Calculated properties

At the PBE level, NbWS4 (No. 187) (remark: doubtful: it includes the strain energy of another functional's geometry) shows a formation energy per atom of -1.0 eV per atom. According to PBEsol, Ca2H3PO6 (No. 189) (remark: doubtful: two programs disagree under PBEsol) has a min. optical phonon freq. at Γ (imag. as negative) of 71.69 1/cm and an optical birefringence (extraordinary minus ordinary) of 0.037. According to r2SCAN+D3(BJ), a sheet of In2Ga4Se3S3 (+6% uniaxial strain along a shortest lattice vector) has a conduction-band effective mass of 0.23 m₀. According to RPBE, a sheet of AuAlSe2 (biaxial strain ε∥ = +1.5%) (remark: doubtful) has an E_vac − E_CBM of 4.6 eV. At the r2SCAN level, NbW (No. 156) shows an average volume per atom of 17 A^3/atom. At the PBE level, a sheet of InGaS2 (-2% biaxial strain in its plane) (remark: doubtful) shows an IP of 6.3 eV. At the PBEsol level, GeSb2Te4 (I-4m2) (at 1 GPa) shows an average volume per atom of 30 A^3/atom. According to PBE+D3(BJ), gamma-indium sulfide (No. 164) ((0001) in-plane biaxial strain of -2%) has a strain perpendicular to the (0001) plane of 1.598 %. At the GW (G₀W₀@PBE) level, Sb2SSe2 (No. 156) (external pressure of 3 GPa) (remark: doubtful: the step to a band edge, which was taken from another method's bands, may not hold here) shows a computed bandgap energy of 0.4 eV. In the lab, Sb2SSe2 (alloy, Pnma) shows a band gap of 1.25 eV (nanostructure, optical absorption). According to PBEsol, Ni4MnCu3 (I4/mmm) has a N(E) within ~0.2 eV of EF of 0.978 states/eV per atom, a spin polarization near EF of -23.44 % and a maximum atom-resolved spin moment of 3.241 μ_B. At the r2SCAN level, MnSnAs2O8 (C2/c) shows a maximum atom-resolved spin moment of 2.870 μ_B. According to PET-OMAD-S+D3(BJ) (machine-learned potential), sodium hydrosulfide (NaSH) (No. 160) has an average volume per atom of 15 A^3/atom. At the PBE level, CoNi2Si6 (No. 139) (strained +6.75% in shear between [001] and [100]) shows a N(E) within ~0.2 eV of EF of 0.188 states/eV per atom, a strain-induced change in total energy of 18.72 meV per atom and a τ_shear of 6.682 GPa. At the PBE level, Mo3NiB3 (No. 63) shows a maximum atom-resolved spin moment of 0.000 μ_B. At the LDA level, rutile (titanium dioxide) ((100) biaxial strain, ε∥ = +3%, ε⊥ = 0) shows a strain-induced change in total energy of 31.52 meV per atom and a mean in-plane stress σ∥ (positive = tensile) of 15.67 GPa. At the PBE+D3(BJ) level, a sheet of boron nitride (BN) shows a min. optical phonon freq. at Γ (imag. as negative) of 804.0 1/cm. At the GFN1-xTB (tight binding) level, ordered Si0.5Ge0.5 (No. 160) ((11-20) in-plane biaxial strain of +1%) shows an average volume per atom of 23 A^3/atom. According to PET-OMAD-S (machine-learned potential), ordered AlP0.75As0.25 (No. 121) has an elastic constant C44 of 53.64 GPa, an isotropic Poisson ratio (VRH) of 0.278, a Vickers hardness (empirical model) of 6.165 GPa, a longitudinal wave speed cL in a polycrystal of 6.989 km s⁻¹, an aggregate shear-wave velocity VS of 3.873 km s⁻¹ and an elastic-constant Debye temperature TD of 465.4 K. According to PBE, Hf2S3O (No. 4) ((001) in-plane biaxial strain of +1.2%) has a harmonic mean of the directional hole effective masses of 0.563 m₀, a strain-induced change in total energy of 2.732 meV per atom and a mean in-plane stress σ∥ (positive = tensile) of 1.954 GPa. According to PET-MAD-S 1.6 (machine-learned potential), B1 calcium sulfide has an average volume per atom of 23 A^3/atom. As measured, CaS (Fm-3m) has a volume of 23.03 Å³/atom (diffraction). At the MACE-MPA-0 (machine-learned potential) level, NaCrWS4 (P2/m) shows a formation energy per atom of -0.7 eV per atom. According to PBE0@PBE, a sheet of SnPtSe4 (+1.2% uniaxial strain in its plane, at right angles to a shortest lattice vector) has a computed bandgap energy of 2.1 eV. According to PBE, Cu3Au-type PtNi3 (remark: without LO-TO splitting) has a highest optical phonon frequency at Γ of 246 1/cm. At the SevenNet-l3i5 (machine-learned potential) level, ordered CdS0.5Se0.5 (No. 156) (external pressure of 2 GPa) shows a min. optical phonon freq. at Γ (imag. as negative) of 34.17 1/cm.